DFT results

crystal & symmetry & case & method & remark & result & experiment \\
\hline
ZrVS2 & Pmma & - & GGA-PBEsol & - & theoretical band gap 0.0 eV & - \\
Rb2SnSe2O8 & R-3m & - & HSE & - & theoretical band gap 4.4 eV & - \\
W₃BC₃ & Imm2, orthorhombic & - & PET-OMat-S (machine-learned potential) & - & formation energy 0.8 eV/atom & - \\
CdSc₂SnO₆ & R3, rhombohedral & same cell size and shape as MgSc₂SnO₆ & SevenNet-l3i5 (machine-learned potential) & - & bulk modulus 210 GPa & - \\
1T'-TaTe₂ & - & at a pressure of 3 GPa & BEEF-vdW & - & volume 26 Å³/atom & TaTe2 (C2/m) at ambient pressure: volume 26.32 Å³/atom (diffraction) \\
C2H12In2N2 & P21/c & - & MVS & - & electron effective mass 0.94 m_e & - \\
TiFePb & P63/mmc & - & r²SCAN & not the ground state & density of states within about 0.2 eV of the Fermi level 1.000 states/eV per atom; spin polarisation near the Fermi level -36.27 % & - \\
TaNi2Al3 & P4/mmm & - & MS0 & - & density of states within about 0.2 eV of the Fermi level 0.378 states/eV per atom & - \\
Ba₃NiO₄ & R3̄c, rhombohedral & - & r²SCAN & - & lattice constant a 7.826 Å; lattice constant c 16.67 Å; density 6.025 g/cm³; mean distance to the nearest neighbour 2.276 Å & - \\
hexagonal GeSb4Te7 & P-3m1 & +4.5% shear strain between [11-20] and [1-100] & HSE & - & theoretical smallest direct gap 0.342 eV & - \\
PbSnSTe & I-4m2 & - & r²SCAN & - & volume 30 Å³/atom & - \\
NaLiCoS₂ & Cm, monoclinic & - & PET-OMat-S (machine-learned potential) & - & elastic Debye temperature 370.9 K & - \\
GdCo₂Ge₂ & I4/mmm, tetragonal & - & PBEsol+U+SOC & - & magnetic moment 0.0 μB/atom & - \\
Li4H16PN3C4O12 & P1 & - & MACE-MPA-0+D3(BJ) (machine-learned potential) & doubtful: it relaxed to a cell whose proportions differ from the given one's by over 8% & volume 10 Å³/atom & - \\
CoNi₅ & P4/mmm, tetragonal & - & AM05 & - & density of states within about 0.2 eV of the Fermi level 1.406 states/eV per atom; spin polarisation near the Fermi level -75.84 %; largest spin moment on one atom 1.627 μB & - \\
Sr4SeTe3 & Cmmm & -1.2% uniaxial strain along [100] & HSE & - & theoretical smallest direct gap 2.506 eV; hole mass (harmonic mean over directions) 0.377 m_e; energy relative to the unstrained cell 0.676 meV/atom; uniaxial stress, positive in tension -0.624 GPa & - \\
Cu5AgNi2 & I4/mmm & - & GGA-PBEsol & - & elastic constant C33 204.5 GPa; elastic constant C44 93.91 GPa; Poisson's ratio (Hill average) 0.348; longitudinal speed of sound in a polycrystal 5.107 km/s; transverse speed of sound in a polycrystal 2.465 km/s; elastic Debye temperature 363.1 K & - \\
CaTiF₆ & Fm3̄m, cubic & (001) in-plane biaxial strain of +2% & WC & doubtful: the result may have an error that comes from the set-up or the analysis & electron effective mass 4.52 m_e & - \\
high-temperature V₃O₅ & C2/c, monoclinic & at a pressure of 7.5 GPa & HSE & - & largest spin moment on one atom 1.755 μB & V3O5 (P2/c) at ambient pressure: ordered moment 0.67 μB (for V, 1.5 K, neutron powder diffraction) \\
VMnSe₅ & P2₁/m, monoclinic & same cell size and shape as NbMnSe₅ & r2SCAN+rVV10 & - & mean distance to the nearest neighbour 2.449 Å; mean distance from the V site to its 8 nearest neighbours 2.617 Å & - \\
perovskite SrFeO₃ & - & parallel magnetic moments & HSE12s & - & theoretical band gap 0.0 eV & SrFeO3 (Pm-3m): band gap 0.0 eV (film, ellipsometry) \\
CsAgAu₂Se₂ & C2/m, monoclinic & (001) in-plane biaxial strain of +1.6% & HSE & - & electron effective mass 0.39 m_e & - \\
Zn₃InAlSe₆ & R3, rhombohedral & +3% biaxial strain in (0001), no Poisson relaxation & r²SCAN & - & hole mass (harmonic mean over directions) 0.515 m_e; median energy of the optical transitions 5.582 eV; energy relative to the unstrained cell 13.22 meV/atom; mean in-plane stress, positive in tension 2.714 GPa & - \\
MnNi₃Al₂ & P3̄m1, trigonal & - & r²SCAN & - & magnetic moment 0.8 μB/atom & - \\